First-principles data

formula  space group  case  experimental value  method  remark  result
Pt2SnTe6  P-3m1, #164  uniaxially strained by -1% along [1-100]  -  PBE+D3(BJ)  -  lattice constant a 4.062 Å; lattice constant c 16.23 Å; density 9.063 g/cm³; mean distance to the nearest neighbour 2.798 Å; shortest distance from Sn to its first shell of neighbours 2.993 Å; longest distance from Sn to its first shell of neighbours 2.993 Å
GaAl4As5  Imm2, #44  -  -  r²SCAN+D3(BJ)  -  hole mass (harmonic mean over directions) 0.240 m_e
WMoIrCoCu4  Amm2, #38  -  -  DFT (r2SCAN)  -  volume 12.9 Å³/atom
Al8P2Bi3Sb3  P3m1, #156  -  -  MACE-MPA-0 (machine-learned potential)  -  shear modulus (Hill average) 20.54 GPa; Young's modulus (Hill average) 54.88 GPa; elastic constant C11 79.76 GPa; elastic constant C12 42.59 GPa; elastic constant C13 40.56 GPa; elastic constant C33 95.45 GPa
β′-MoO3  P21/c  -1% biaxial strain in the (001) plane  unstrained MoO3 (P21/c): volume = 13.18 Å³/atom (diffraction)  MACE-MPA-0 (machine-learned potential)  doubtful  volume 14.5 Å³/atom
CoGe  Pm-3m, #221  -  -  DFT (LDA)  -  magnetic moment 0.28 μB/atom
NbAlN  P4/nmm, #129  -  -  PET-OMAD-S (machine-learned potential)  -  lowest optical phonon at the zone centre (negative if imaginary) 84.75 cm⁻¹
high quartz (SiO2)  -  -  SiO2 (amorphous): electron mass = 0.5 m_e (film, tunnelling effective mass, thermally grown thin oxide, Fowler-Nordheim tunnelling)  SCAN  -  electron effective mass 0.52 m_e
SrSnS3  R3m, #160  at p = 6 GPa  -  rev-vdW-DF2  -  lattice constant a 3.937 Å; lattice constant c 24.61 Å; density 4.562 g/cm³; mean distance to the nearest neighbour 2.699 Å; shortest distance from Sr to its first shell of neighbours 2.768 Å; longest distance from Sr to its first shell of neighbours 2.985 Å
AsPSe3  C2/m, #12  -  -  PET-OMAD-S+D3(BJ) (machine-learned potential)  -  bulk modulus 49 GPa
TaSbO5  I4mm  at 5 GPa  -  DFT-PBEsol  doubtful  hole mass (harmonic mean over directions) 1.430 m_e
A15 Nb3Ge  Pm-3n, #223  +2% (110) biaxial strain, out-of-plane dimension fixed  unstrained Nb3Ge (A15, Pm-3n): band gap = 0 eV (a metal, no gap)  DFT (r2SCAN)  -  calculated band gap 0.00 eV
PdO2  P42/mnm  -  -  revPBE  -  density of states within about 0.2 eV of the Fermi level 0.835 states/eV per atom
MnS  Cmc21, #36  uniaxially strained by +1.5% along [100]  unstrained MnS (α, Fm-3m): ordered moment = 5 μB (for Mn, low temperature, neutron diffraction)  DFT (r2SCAN)  -  largest spin moment on one atom 4.174 μB
Hf2ZrS6  P-3m1  +1.5% uniaxial strain along [1-100]  -  HSE06@PBE  -  calculated smallest direct gap 2.493 eV
Ga6Al2NAs7  P3m1  -  -  MACE-MPA-0 (machine-learned potential)  -  bulk modulus 73 GPa
LiPd  P-6m2, #187  +3% (10-10) biaxial strain, out-of-plane dimension fixed  -  DFT-PBEsol  -  mean distance to the nearest neighbour 2.662 Å; shortest distance from Pd to its first shell of neighbours 2.662 Å; longest distance from Pd to its first shell of neighbours 2.824 Å
YIn2Ga9N12  P1, #1  biaxially strained by +1.5% in the (010) plane  -  r²SCAN+rVV10  -  calculated band gap 1.37 eV
Ga4TeSe2S  -  two-dimensional (2D) nanosheet  -  PBE+D4  -  hole mass (harmonic mean over directions) 0.209 m_e
Ag  Fm-3m  -  shear modulus = 28 GPa (approximate), Young's modulus = 83 GPa (fcc), C11 = 120 GPa (fcc, single crystal, 298 K), C12 = 93 GPa (single crystal, 300 K), C44 = 45.3 GPa (single crystal, 298 K)  EAM (force field)  -  shear modulus (Hill average) 29.87 GPa; Young's modulus (Hill average) 81.78 GPa; elastic constant C11 124.8 GPa; elastic constant C12 93.83 GPa; elastic constant C44 46.28 GPa
Sn7C  P-43m, #215  -  -  DFT-PBE  -  density of states within about 0.2 eV of the Fermi level 0.326 states/eV per atom
Ir2NiCu  P-6m2, #187  constrained to the Co2NiCu lattice  -  DFT-PBE  -  calculated band gap 0.00 eV
Fe7Co3Pd3Ni  P4mm, #99  biaxially strained by +2.4% in the (001) plane  -  DFT-PBE  -  strain normal to the (001) plane -3.532 %
CuAu-ordered Ga2SbAs  P-4m2, #115  at p = 4 GPa  -  rSCAN  -  volume 24.4 Å³/atom